orthorhombic Ca4 F4 S1 Te1 (Cmmm) by HSE06+BSE → median of the energy distribution of optical transitions 5.617 eV
monoclinic La2 Nb1 O8 Ta1 (C2) by evGW0@r2SCAN → theoretical band gap 5.92 eV
monoclinic As2 Ga2 Se3 Te3 (P2/m) by rVV10 → cell volume per atom 26.3 Å3/atom
cubic Au1 F6 Zr1 (Fm-3m) by DFT (r2SCAN) → density of states within about 0.2 eV of the Fermi energy 0.761 states/eV per atom
rhombohedral LaCuO3, ε_[11-20] = +1%, uniaxial by PET-MAD-S 1.6 (machine-learned potential) → cell volume per atom 11.4 Å3/atom; vs expt.: unstrained LaCuO3 (R-3c): volume = 11.54 Å³/atom (diffraction)
nickel(II) oxide, ultrathin sheet by DFT (LDA) → work function 5.31 eV
tetragonal Ga1 Mg3 Y4 (P4/mmm), biaxially strained by +4.5% in the (001) plane by DFT (r2SCAN) → cell parameter a 3.896 Å, lattice parameter c 14.39 Å, D_calc 3.787 g/cc, mean distance to the closest neighbouring atom 3.270 Å, d_min(Mg–first shell) 3.304 Å, longest Mg bond length in the first coordination shell 3.896 Å
tetragonal Ag2 S4 Si1 Zn1 (I-4), biaxially strained by -4.5% in the (001) plane by DFT (PBEsol) → electron band mass 0.19 m0
cubic Ba2 O6 Se1 Zn1 (Fm-3m) by DFT (r2SCAN) → cell volume per atom 12.7 Å3/atom
tetragonal Ag2 Co4 Nb1 Ti1 (P-4m2) by PBEsol+SOC → net spin moment 0.08 μB/atom
cubic Hg1 La3 O1 (Pm-3m) by DFT (PBEsol) → cell volume per atom 24.8 Å3/atom
wurtzite magnesium telluride (P63mc), ε_[11-20] = -4.5%, uniaxial by r2SCAN+D3(BJ) → theoretical band gap 3.01 eV; vs expt.: unstrained MgTe (β, wurtzite, P63mc): band gap = 3.49 eV (direct)